At the r2SCAN+rVV10 level, VPtS3Se in Pm shows a crystallographic density Dx of 6.064 g/cm^3, a mean NN distance of 2.350 Å, a lattice parameter a of 5.725 Å, a b of 3.492 Å, a length of lattice vector c of 5.771 Å and a conventional unit cell angle β of 92.03 °.
At the PBEsol level, monoclinic Cs2CdSbH in #11 shows a me* of 0.37 m₀.
According to TASK, C4H10NO5Re in Pca21 (at 2 GPa) has a calculated min. direct gap of 4.346 eV.
At the HSE06 level, rhombohedral ZnIn2GeO6 in #146 (uniaxial ε_[0001] = -2.4%, ε⊥ = 0) shows a calculated bandgap energy of 3.4 eV.
When BaBiO3 (C2/m) at ambient pressure is measured, the volume is 16.42 Å³/atom (diffraction). At the LAK level, cubic BaBiO3 in #221 (4 GPa) shows a volume per atom of 17 Å^3/atom.
According to r2SCAN, tetragonal Ca2HfTiO6 in #127 has a configurational energy (I4/m ordering taken as zero) of 3.949 meV per atom.
At the LDA level, rhombohedral VMn2GaO6 in #146 ((0001) in-plane biaxial strain of +1.6%) shows a density of states within about 0.2 eV of the Fermi energy of 0.382 states/eV per atom, a spin polarisation in the vicinity of the Fermi level of 95.45 % and a maximum local spin moment of 4.047 μ_B.
According to LDA, hexagonal CsRbLa2O4 in #187 (under uniaxial strain of -1% in the [1-100] direction) has a volume per atom of 19 Å^3/atom.
At the PBEsol level, monoclinic HgZnSe2 in #8 (Cm-type order, 54% pairs of dissimilar atoms) shows a volume per atom of 26 Å^3/atom.
At the PET-OMat-S (machine-learned potential) level, Ir3Pd2 in I4/mmm shows a formation enthalpy of 0.1 eV/atom.
According to optB88-vdW, orthorhombic AgCuCoSn in #47 ([010], [100] shear strain component = +4.5%) has a lowest optical phonon frequency at Γ (imaginary shown as negative) of 52.56 cm⁻¹.
According to HSE06+D3(BJ), triclinic C12H10N2Te2 in #1 has a calculated bandgap energy of 2.5 eV.
According to r2SCAN+D3(BJ), orthorhombic MoF6 (under uniaxial strain of -0.75% in the [001] direction) has a mean NN distance of 1.836 Å, a shortest center-to-vertex distance in the Mo coordination polyhedron of 1.834 Å and a largest Mo–ligand distance in the first coordination shell of 1.839 Å.
According to AM05, Ga2Al3N5 in Imm2 (+6.75% shear strain between [001] and [100]) has a mh* (harmonic average over directions) of 0.633 m₀.
According to M06-SX, tetragonal YScAu2Cd2 in #123 has a density of states within about 0.2 eV of the Fermi energy of 0.267 states/eV per atom.
At the r2SCAN level, rhombohedral Li3LaAg4 in #166 shows a volume per atom of 20 Å^3/atom.
According to OFR2, cubic Ir7Sn in #225 has a calculated bandgap energy of 0.0 eV.
At the evGW@r2SCAN level, La4Y3AlO12 in P-1 (+2.4% biaxial strain in the (100) plane) shows a calculated min. direct gap of 7.771 eV.
At the HISS+SOC level, tetragonal Sr2Cu2BiSb in #115 shows a density of states within about 0.4 eV of the Fermi energy of 0.037 states/eV per atom.
According to r2SCAN+D3(BJ), monoclinic C18H8N4O2 in #12 (4 GPa) (remark: doubtful) has a me* of 1.58 m₀.
According to rev-vdW-DF2, Zr2Ta2Se7Te in Pm has a calculated bandgap energy of 0.0 eV.
According to PET-OMAD-S (machine-learned potential), trigonal Y2Pt3PdSn2 in #156 has a formation enthalpy of -1.0 eV/atom.
According to PBEsol, tetragonal CdSnSTe in #119 has a volume per atom of 25 Å^3/atom.
At the HSE06 level, rhombohedral HfMo3C2N2 in #166 shows a calculated bandgap energy of 0.0 eV.
According to LDA, DyCu2Si2 in I4/mmm (+2% uniaxial strain along [001]) (remark: doubtful: the cells may be in different spin or electronic states, so their differences needn't come from the stated change) has a density of states within about 0.2 eV of the Fermi energy of 2.221 states/eV per atom and a spin polarisation in the vicinity of the Fermi level of -88.28 %.
According to PET-OMat-S (machine-learned potential), VNi5 in Cmmm has a formation enthalpy of -0.2 eV/atom.
According to PET-OMat-S (machine-learned potential), hexagonal ScCo3B2 in #191 has a lowest optical phonon frequency at Γ (imaginary shown as negative) of 153.7 cm⁻¹.
According to r2SCAN, monoclinic Cu2Co2TeO6 in #12 has a crystallographic density Dx of 6.294 g/cm^3, a mean NN distance of 2.001 Å, a lattice parameter a of 5.587 Å, a b of 8.554 Å, a length of lattice vector c of 5.536 Å and a conventional unit cell angle β of 110.8 °.
According to LAK, cubic FeCo7 in #225 has a density of states within about 0.2 eV of the Fermi energy of 0.582 states/eV per atom, a spin polarisation in the vicinity of the Fermi level of -57.68 % and a maximum local spin moment of 2.949 μ_B.
At the PBEsol level, Mn7Ni in Im-3m shows a magnetic moment per atom of 0.4 Bohr magnetons per atom.
At the PBEsol level, tetragonal Ba2CdGa7 in #115 shows a formation enthalpy of -0.5 eV/atom.
At the PBEsol level, rhombohedral KCoO2 in #166 shows a C44 of 71.26 GPa, a νH of 0.254, a polycrystalline P-wave velocity of 7.208 km s⁻¹, a transverse acoustic velocity vT in polycrystalline form of 4.142 km s⁻¹ and an elastic Debye temperature θD of 618.4 K.